We ran AM05 on In2Al4NP5 (space group Cm) (-0.75% uniaxial strain along [100]) (remark: doubtful: the gap is so narrow that the bands may be crossed or inverted) and found that its calculated band gap is 0.02 eV.
We ran GGA-PBEsol on sodium manganese(III) oxide (space group P-1) (-3% biaxial strain parallel to (001)) and found that its maximum spin magnetic moment on a single atom is 3.424 μ_B, its energy relative to the unstrained structure is 16.25 meV/atom and its mean in-plane normal stress in the tension-positive convention is -8.118 GPa. Measurements on unstrained NaMnO2 (P-1) find an ordered moment of 2.92 μB (for Mn, neutron powder diffraction).
We ran rev-vdW-DF2 on As4SeO (space group Pc) and found that its lattice parameter a is 6.246 Å, its b-axis lattice constant is 10.85 Å, its c-axis length is 3.773 Å, its D_calc is 5.367 g/cc, its mean NN distance is 2.280 Å and its β angle of the conventional unit cell is 107.3 deg.
We ran DFT-LDA on NiW3 (space group Fm-3m) and found that its lowest optical-branch frequency at the BZ center (negative for an imaginary mode) is 103.7 1/cm.
We ran r²SCAN+D4 on In3GaSe3S (space group P3m1) (+3% biaxial strain in the (0001) plane, other dimensions held) and found that its calculated minimum direct band gap is 0.428 eV.
When Pt4Pd2GeSi2 (space group Immm) (+3% strain along [010], no Poisson relaxation) is calculated with r2SCAN meta-GGA, the mean NN distance is 2.486 Å, the shortest Ge–X distance (X in the first shell) is 2.549 Å and the first-shell Ge bond distance (max.) is 2.589 Å.
When PbZnSSe (space group P3m1) is calculated with PET-OMat-S (machine-learned potential) (remark: without LO-TO splitting), the highest phonon wavenumber at q = 0 (without LO–TO splitting) is 285 1/cm.
When Ga3AlAs3Sb (space group Pmm2) is calculated with r2SCAN meta-GGA, the lattice parameter a is 4.100 Å, the b-axis lattice constant is 4.102 Å, the c-axis length is 11.54 Å, the D_calc is 4.986 g/cc and the mean NN distance is 2.491 Å.